First-principles data

PBE run on Zn2SSe (P3m1) (remark: without LO-TO splitting) finished: highest Γ-point phonon frequency = 315 1/cm
PBE+D3(BJ) run on α-SnO (P4/nmm), +2.4% uniaxial strain along [001] (remark: without LO-TO splitting) finished: highest Γ-point phonon frequency = 452 1/cm
PBEsol run on Ga3AlAs4 (Pmm2), (100) biaxial strain, ε_∥ = +2%, ε_⊥ = 0 finished: direction-averaged hole mass m_h (harmonic mean) = 0.072 m_0, elastic strain energy = 8.943 meV per atom, mean in-plane stress σ_∥ (positive = tensile) = 3.146 GPa
PBE run on CaMgSi (Pnma), (001) biaxial strain, ε_∥ = -2.25%, ε_⊥ = 0 finished: calculated electronic band gap = 0.00 eV [experiment: unstrained CaMgSi (Pnma): band gap = 0.26 eV (photoemission)]
rSCAN run on ZrSn3S8, nanosheet, biaxially strained in plane by -2.4% finished: EA = 5.78 eV
PET-OMat-S (machine-learned potential) run on Ga3AlAs3Sb (P3m1) finished: stiffness matrix element C44 = 27.29 GPa, Poisson's ratio (Hill) = 0.251, Vickers hardness predicted by an empirical model = 4.806 GPa, longitudinal sound speed in the polycrystalline material = 4.487 km/s, isotropic aggregate V_S = 2.587 km/s, θ_D^el = 290.8 K
r²SCAN run on Ge8S2Se5Te (Pm) finished: direction-averaged hole mass m_h (harmonic mean) = 0.408 m_0
PET-OMAD-S (machine-learned potential) run on TiAl2 (Cmmm), uniaxial strain ε = +1% along [010] finished: elastic strain energy = 0.697 meV per atom, uniaxial normal stress (compression negative) = 1.510 GPa